Calculated properties

With HSE06, we obtain for Na2YbMoO4(PO4) in Ibca a calculated direct band gap of 4.99 eV. With HSE06, we obtain for BaW<sub>2</sub>O<sub>4</sub>(PO<sub>4</sub>)<sub>2</sub> in P2<sub>1</sub>/c, monoclinic a calculated direct band gap of 5.39 eV, a calculated E<sub>g</sub>^SOC of 5.28 eV and a calculated minimum direct band gap with spin-orbit coupling of 5.33 eV. With r2SCAN, we obtain for La2ScCrSe6 in P21/c a calculated direct band gap of 0.76 eV. With HSE06, we obtain for Na2Sr3CeO6 in C2/m a calculated direct band gap of 4.23 eV and a calculated E<sub>g</sub>^SOC of 4.11 eV. Calculations on Mn<sub>3</sub>Cl<sub>7</sub>F in Cm, monoclinic with HSE06 yield a calculated direct band gap of 1.23 eV. Calculations on Cu<sub>2</sub>MnTeO<sub>6</sub> in R3, rhombohedral with HSE06 yield a calculated direct band gap of 0.07 eV. Calculations on MgZnSe<sub>2</sub> in P-4m2, tetragonal with HSE06 yield a calculated direct band gap of 2.94 eV, a calculated E<sub>g</sub>^SOC of 2.80 eV and a calculated minimum direct band gap with spin-orbit coupling of 2.80 eV. With HSE06, we obtain for Ra2SrReO6 in R-3 a calculated direct band gap of 1.29 eV. Calculations on Sr<sub>2</sub>InTaO<sub>6</sub> in I4/m, tetragonal with GW (G₀W₀@r2SCAN) yield a calculated direct band gap of 6.57 eV, a quasiparticle residue at the top of the valence band of 0.77, a QP weight at the CBM of 0.82, a calculated E<sub>g</sub>^SOC of 6.51 eV and a calculated minimum direct band gap with spin-orbit coupling of 6.51 eV. When Sr2InTaO6 (P21/c) is measured, the band gap is 3.84 eV (powder, diffuse reflectance). Calculations on CsLiLa2O4 in Cmcm with HSE06 yield a calculated direct band gap of 4.71 eV and a calculated E<sub>g</sub>^SOC of 4.56 eV. With HSE06, we obtain for CaZnPI in R-3m a calculated direct band gap of 1.95 eV, a calculated E<sub>g</sub>^SOC of 1.86 eV and a calculated minimum direct band gap with spin-orbit coupling of 1.86 eV. With HSE06, we obtain for DyPS₄ in I4₁/acd, No. 142 (remark: 4f levels left out) a calculated direct band gap of 3.24 eV.